First-principles data

formula, space group, case, expt., theory, remark, calculated Eg [eV]
Cu2HgSiO4, P-3m1, -, -, r²SCAN, -, 0.00
GaAl2Sb3, P3m1, uniaxially strained by +2.4% along [0001], -, GW (G0W0 from PBE), -, 0.79
GaIn2BBi4, P3m1, -, -, PBE, -, 0.00
Ru2Cu3, R-3m, "-1.5% biaxial strain in the (0001) plane, other dimensions held", -, PBE, -, 0.00
Nb7Co6, R-3m, +2% biaxial strain in the (0001) plane, -, PBEsol, -, 0.00
Cu2PbSnTe4, I-4, -, -, PBE, -, 0.00
ordered K0.5Na0.5MgAs, P4mm, -, -, HSE03, -, 1.55
MoSeTe, P63mc, -, -, HSE06@PBE, -, 0.95
ZrTaC, P3m1, -, -, PBE, -, 0.00
B2 RbF, -, -, "RbF (phase not stated): band gap 10.3 eV (single crystal, direct)", GW (G0W0 from PBE), -, 9.16
ordered Ge0.25Si0.75O2, C2, -, -, HSE06@PBE, -, 6.40
ScAl2N3, P-3m1, -, -, HSE06, -, 3.22
ordered WS1.5Se0.5, P3m1, -, -, PBE0, -, 2.02
CdZn5O6, P3m1, -1.5% biaxial strain in the (0001) plane, -, GLLB-SC, -, 1.34
LaFeS3, Pm-3m, -, -, PBEsol, -, 0.00
matlockite-type SrFBr, -, -, -, PBE+D3, -, 5.19
rock-salt CaO, Fm-3m, -, band gap 7.0 eV, GW (G0W0 from PBE), -, 5.95
Bi2Te2S, R-3m, -, "band gap 0.22 eV (polycrystal, from the Seebeck coefficient against temperature)", LDA, doubtful: the gap is so narrow that the bands may be crossed or inverted, 0.03
metacinnabar (HgS), -, -, "HgS (F-43m): optical gap 0.54 eV (film, absorption edge from transmission and reflection)", r2SCAN+D3(BJ), -, 0.00
MgY2GeO6, P4/mmm, -, -, PBE0@PBE, -, 5.31
1T'-TaTe2, C2/m, biaxially strained by -1.5% in the (001) plane, "unstrained TaTe2 (C2/m): band gap 0 eV (metallic, no gap)", r2SCAN+D3(BJ), -, 0.00
AlB3N4, P-6m2, at 6 GPa, -, GFN1-xTB (tight binding), -, 0.00
K2RbBiBr6, Fm-3m, -, -, PBEsol0, -, 4.89
ordered Sn0.375Ge0.625Se0.875Te0.125, Pm, -, -, MS2, -, 0.61
K2SeBr6, Fm-3m, at 1 GPa, -, HSE06@PBE, "doubtful: the k-points may have missed a band edge, or a crossing of bands", 2.38
ordered Cd0.5Hg0.5Se0.5Te0.5, R3m, uniaxially strained by +0.5% along [0001], -, PBE, -, 0.00
HfZr2CN2, I4mm, +2.4% biaxial strain in the (001) plane, -, LDA (VWN), -, 0.00
ordered CdS0.5Te0.5, Cm, biaxially strained by +2% in the (010) plane, -, optB88-vdW, -, 0.00
ScCu2GaO4, P-3m1, "+1.6% [0001] uniaxial strain, lateral dimensions fixed", -, HSE06, -, 2.43
Sr2PbTi3O9, P4/mmm, -, -, HSE06, -, 3.23
α-Ga2O3, R-3c, -2% uniaxial strain along [0001], "unstrained Ga2O3 (α, corundum, R-3c): band gap 5.1 eV", PBEsol, -, 2.80
MgZnAsF, P3m1, at 4 GPa, -, PBEsol, -, 0.49